PET-OMAD-S+D3(BJ) (machine-learned potential) gives cubic C1 Li1 Y1 (space group F4̄3m, cubic) (remark: without LO-TO splitting) a highest optical phonon frequency at Γ of 439 cm^-1. PBEsol predicts that cubic Ge1 Ru1 (space group Pm3̄m, cubic) has an average volume per atom of 13.5 Å^3/atom. MS-B86bl predicts that monoclinic Sr₂PbO₄ (strontium orthoplumbate) (space group P2₁/m, monoclinic) has a heat of formation of -1.80 eV/atom. As measured, Sr2PbO4 (Pbam) has a formation enthalpy of -1565 kJ/mol, or -2.317 eV/atom (powder, 298.15 K, isoperibol solution calorimetry in 6M HCl). r2SCAN+D3(BJ) gives Sn2Zn3Te5 (space group I-4m2) an average volume per atom of 34.0 Å^3/atom. PBEsol predicts that rhombohedral La1 O6 Ru1 Sr2 (space group R3̄, rhombohedral) (remark: not the ground state) has an average volume per atom of 14.5 Å^3/atom. r2SCAN predicts that Ca2AgSb (space group Fm-3m) has an average volume per atom of 26.8 Å^3/atom. PBEsol predicts that MgNb2Rh3 (space group P4/mmm) has a softest optical mode frequency at q = 0 (negative if unstable) of 85.25 cm^-1. HSE06 predicts that orthorhombic Ni4 Pb1 Sc1 (space group Cmmm, orthorhombic) has a Debye temperature derived from elastic moduli of 322.7 K.